First-principles data

SiC$_{7}$ (P-43m) by MACE-MPA-0 (machine-learned potential) → bulk modulus 268 GPa
Al$_{2}$AsP (P-4m2), neutral Al-on-As antisite (AlAs), 32 atoms per supercell, pure elements as reference by rSCAN (remark: doubtful: it includes the strain energy of another functional's geometry) → formation energy 4.21 eV
Sc$_{3}$Al$_{2}$N$_{5}$ (C2/m), neutral N vacancy defect (VN) (site 1 of 3), simulation box of 30 atoms by DFT-PBEsol → mean outward shift of the defect site's first shell of neighbours 0.074 Å, largest shift of a host atom 0.119 Å
W2Mo (Cmme), (110) surface, 6.4 Å film by DFT-r2SCAN (remark: doubtful: it includes the strain energy of another functional's geometry) → surface energy 3.69 J/m²
ZrNbCN (R3m) by DFT-PBE → density of states within about 0.4 eV of the Fermi level 0.326 states/eV per atom
ScAl$_{3}$O$_{6}$ (P-3m1) by DFT-PBE → volume 10.0 Å³ per atom
HfZr$_{3}$O$_{8}$ (P-4m2), neutral Hf vacancy defect (VHf), 48 atoms per supercell, pure elements as reference by DFT-PBEsol → formation energy 16.86 eV
CaH$_{4}$CdO$_{4}$ (P2/m) by PBE+D3(BJ) → shear modulus (Hill average) 22.80 GPa, Young's modulus (Hill average) 58.33 GPa
(010)-oriented Rh2O3(II)-type In$_{2}$O$_{3}$ surface, 5.6 Å thick film by DFT-PBE → mean distance to the nearest neighbour 2.105 Å, distance between the film's outermost nuclei 4.844 Å, shortest distance between two atoms 2.029 Å
Ta$_{3}$Ga$_{2}$ (P4/mbm) by optB88-vdW → density of states within about 0.4 eV of the Fermi level 0.369 states/eV per atom
(10-10)-oriented AuAgSn$_{2}$ surface (P-3m1), 11.2 Å thick film by PET-MAD-S 1.6 (machine-learned potential) → surface energy 0.70 J/m²
CdMnO$_{2}$ (C2/m), neutral Mn vacancy defect (VMn), simulation box of 32 atoms by DFT-PBE (remark: doubtful: the moment doesn't fit the electron count, so bands are partly filled on this k-mesh) → net spin moment of the cell 5.62 μB, largest spin moment on one atom 4.217 μB
FeCoSi4 (C2/m), (100) surface, 12.3 Å film by WC (remark: doubtful) → work function 5.04 eV
V2CrFe (P4/mmm) by DFT-PBEsol → elastic Debye temperature 529.5 K
sphalerite ZnTe, neutral Zn vacancy defect (VZn), simulation box of 32 atoms by DFT-PBE (remark: doubtful: the moment doesn't fit the electron count, so bands are partly filled on this k-mesh) → net spin moment of the cell 0.876 μB, largest spin moment on one atom 0.050 μB
(110)-oriented ScInN$_{2}$ surface (P4/mmm), 6.8 Å thick film by DFT-PBEsol → work function 4.00 eV
GeSi2O6 (C2), Bi substituting for Ge, 1 in 4 by DFT-PBE → net spin moment of the cell 1 μB, largest spin moment on one atom 0.148 μB
Sc$_{2}$InN$_{3}$ (Immm) by rev-vdW-DF2 → computed smallest direct gap 1.606 eV
Sc$_{2}$Y$_{3}$AlN$_{6}$ (P2/m), neutral Y vacancy defect (VY) (site 1 of 2), simulation box of 24 atoms by DFT-PBE → mean outward shift of the defect site's first shell of neighbours 0.138 Å, largest shift of a host atom 0.192 Å
Hf3P2SeS2 (Amm2) by DFT-PBE → formation energy -1.06 eV per atom
(001)-oriented B1 HfC surface, 7.0 Å thick film by DFT-PBE → work function 3.82 eV; vs observed: HfC (Fm-3m): work function = 3.47 eV (298 K)
CrB-type YGe (Cmcm) by DFT-PBE → lattice constant a 4.286 Å, lattice constant b 10.76 Å, lattice constant c 3.967 Å, density 5.867 g/cm³, mean distance to the nearest neighbour 2.837 Å, shortest distance between two atoms 2.699 Å; vs observed: a = 4.262, b = 10.694, c = 3.941 Å (powder, diffraction, on the paper's own axes)
Ga$_{3}$AlN$_{4}$ (P-43m), neutral Al-on-Ga antisite (AlGa), 32 atoms per supercell, pure elements as reference by PET-OMat-S (machine-learned potential) → formation energy -1.85 eV
vacancy-ordered double perovskite Cs$_{2}$SnI$_{6}$ by DFT-PBEsol → lattice constant a 11.55 Å, density 4.943 g/cm³, mean distance to the nearest neighbour 3.141 Å, mean distance from Cs to its 12 nearest neighbours 4.083 Å; vs observed: a = 11.628 Å (cubic, powder, 298 K, XRD Rietveld refinement)